First-principles data

DFT (PBEsol) predicts that KRbY₂Cd₂As₄ (Cm, monoclinic) (under biaxial strain of -1.5% in the (001) plane) (remark: doubtful) has an electron band mass of 0.33 m_0. PBE0 gives BiIr₂NbS₈ (Pmn2₁, orthorhombic) (under biaxial strain of -2% in the (001) plane) a computed band-gap energy of 1.56 eV. AM05 predicts that CuInAl (F-43m, cubic) (keeping the AuInAl lattice) has a DOS near EF (about ±0.2 eV) of 0.382 states/eV per atom and an average Fermi velocity of 11.35 10⁵ m/s. SevenNet-0 (machine-learned potential) predicts that Ti₂N (P-3m1, trigonal) (remark: doubtful: the cell is unstable against strain in DFT) has a bulk modulus of 127 GPa. DFT-LDA predicts that ordered Si₀.₅Ge₀.₄Sn₀.₁ (R3m, rhombohedral) (external pressure of 1 GPa) has a volume of 21.9 Å^3/atom. Measurements on LiBr (Fm-3m) find a melting point of 547 °C (cubic). r2SCAN meta-GGA gives B1 LiBr a temperature of fusion (T_fus) of 697.2 K. r2SCAN meta-GGA predicts that ZrHfTi₂Si₄ (Pmmm, orthorhombic) has a mass density of 6.162 g/cm³, a mean nearest-neighbour distance of 2.687 Å, a lattice parameter a of 3.759 Å, a cell length b of 4.441 Å, a cell parameter along the c axis of 7.712 Å and a mean distance d_avg of the 12 nearest atoms from the Hf site of 2.840 Å. DFT (PBEsol) gives PdCo₃Si₄ (R3, rhombohedral) (remark: doubtful: it includes the strain energy of another functional's geometry) an enthalpy of formation of -0.59 eV/atom. Experiment gives ZnSe (F-43m) a volume of 22.55 Å³/atom (diffraction). r2SCAN meta-GGA predicts that zinc blende ZnSe has a volume of 22.8 Å^3/atom. optB86b-vdW gives a sheet of CrOCl an ionization potential of 5.73 eV. r2SCAN meta-GGA gives CdHg₂Zn₂Te₅ (Imm2, orthorhombic) (+2.25% strain along [100], no Poisson relaxation) (remark: without LO-TO splitting) a highest-frequency Γ mode without LO–TO splitting of 172 cm⁻¹. HSE06 hybrid DFT gives Sc3Al2GaN6 (Pmm2) a computed band-gap energy of 2.08 eV. PET-OMat-S (machine-learned potential) gives ordered PdGe₀.₅Si₀.₅ (P2₁, monoclinic) a volume of 15.8 Å^3/atom. HSE06 hybrid DFT gives a free-standing 2D crystal of YI₃ a computed band-gap energy of 4.17 eV. r²SCAN0 gives ordered Sc₀.₅In₀.₅N (R-3m, rhombohedral) a computed band-gap energy of 4.17 eV. optB86b-vdW gives Ru4SiGe (P-6m2) (remark: doubtful: it includes the strain energy of another functional's geometry) an enthalpy of formation of 0.00 eV/atom. DFT (PBEsol) gives ordered In₀.₅Al₀.₅N (I-42d, tetragonal) a lowest optical phonon frequency at Γ (imaginary shown as negative) of 146.0 cm⁻¹, a mean electronic dielectric constant ε∞ of 6.176 and a direction-averaged n(0) of 2.485. rVV10 predicts that MnCl3 (P3212) (remark: not the ground state) has a magnetic moment per atom of 1.00 μB/atom. DFT (PBEsol) gives CuAl₇ (R-3m, rhombohedral) a DOS near EF (about ±0.2 eV) of 0.373 states/eV per atom. DFT (PBE) gives Li2TaNbO6 (R-3) a C13 of 97.85 GPa, a C33 of 275.6 GPa, a C44 of 110.9 GPa, a Poisson's ratio νH in the Hill approximation of 0.220, a longitudinal sound velocity vl (polycrystalline) of 6.841 km s⁻¹ and a transverse wave speed cT in a polycrystalline solid of 4.097 km s⁻¹. r2SCAN meta-GGA gives Cd₃Sn₂MgO₆ (P4mm, tetragonal) (external pressure of 1.5 GPa) a computed band-gap energy of 0.30 eV. PBE+U predicts that Ba₃Fe₂O₅ (Immm, orthorhombic) has a lattice parameter a of 3.825 Å, a cell length b of 4.147 Å and a cell parameter along the c axis of 21.70 Å. DFT-LDA predicts that MgZn2O3 (Cmc21) (+4.5% shear strain between [010] and [100]) has an electron band mass of 0.25 m_0. DFT (PBEsol) predicts that MgSiNSb (P3m1, trigonal) has an enthalpy of formation of -0.37 eV/atom.